Computed values

## CdZn3S3Te [R3m]
HSEsol results
calculated band gap: 1.89 eV

## tetragonal Sr2NiWO6, +2% uniaxial strain along [001], other dimensions held
mBJ results
calculated band gap: 3.25 eV
measured: unstrained Sr2NiWO6 (I4/m): band gap 3.17 eV (powder, diffuse reflectance)

## Li2CdTe2 (lithium cadmium telluride) [No. 11]
evGW@r²SCAN results
calculated band gap: 1.86 eV

## ScAl3N4 (scandium aluminum nitride) [No. 215]
HSE06 results
calculated band gap: 4.49 eV

## ZnZrF6 [P-31c]
SG4 results
calculated band gap: 6.09 eV

## Hf4Pt4BiSb3 (hafnium platinum bismuth antimonide) [No. 42]
LDA results
calculated band gap: 0.00 eV

## NiCoPd3Al intermetallic [No. 187], on the lattice of NiAuPd3Al
r²SCAN results
calculated band gap: 0.00 eV

## SiI4 [No. 121]
r²SCAN+D3(BJ) results
calculated band gap: 2.72 eV

## Hf2Co6B (hafnium cobalt boride) [No. 225]
LDA results
calculated band gap: 0.00 eV

## MgV2O2F8 [No. 12], +2% biaxial strain in the (001) plane, other dimensions held
HSE06+D3 results
calculated band gap: 5.49 eV

## InSiS3 [No. 162], +1% uniaxial strain along [1-100]
HSE06+D3 results
calculated band gap: 2.27 eV

## Mg2Ti4CN [P-3m1]
r²SCAN results
calculated band gap: 0.00 eV

## Pb3Zn3S2Se4 [P-3m1]
LDA results
calculated band gap: 0.00 eV

## NpGa2 intermetallic [No. 227]
HSE06 results
calculated band gap: 0.00 eV

## WSnSe4 (tungsten tin selenide) [No. 8]
HSE06 results
calculated band gap: 0.00 eV

## Nb15V intermetallic [No. 65]
SOGGA results
calculated band gap: 0.00 eV

## Sr2BiSbO2S3 [No. 1]
LC-ωPBE results
calculated band gap: 6.00 eV

## InGa3Al2As2Sb4 [P1], +2% uniaxial strain along [010], other dimensions held
HSE06 results
calculated band gap: 0.84 eV

## In4Al3P5Bi2 [No. 160]
PBEsol results
calculated band gap: 0.00 eV

## TaW3S5Te3 [No. 156], -2.25% biaxial strain in the (0001) plane
rev-vdW-DF2 results
calculated band gap: 0.00 eV

## Hf2ReS3Se3 [Cm]
HSEsol results
calculated band gap: 0.00 eV

## InGeS3 [No. 162]
rev-vdW-DF2 results
calculated band gap: 0.89 eV

## Ti3Ru2Cu [P-3m1]
WC results
calculated band gap: 0.00 eV

## LiYbAg2Sb2 (lithium ytterbium silver antimonide) [No. 164], -1.5% biaxial strain in the (0001) plane
r²SCAN+SOC results
calculated band gap: 0.00 eV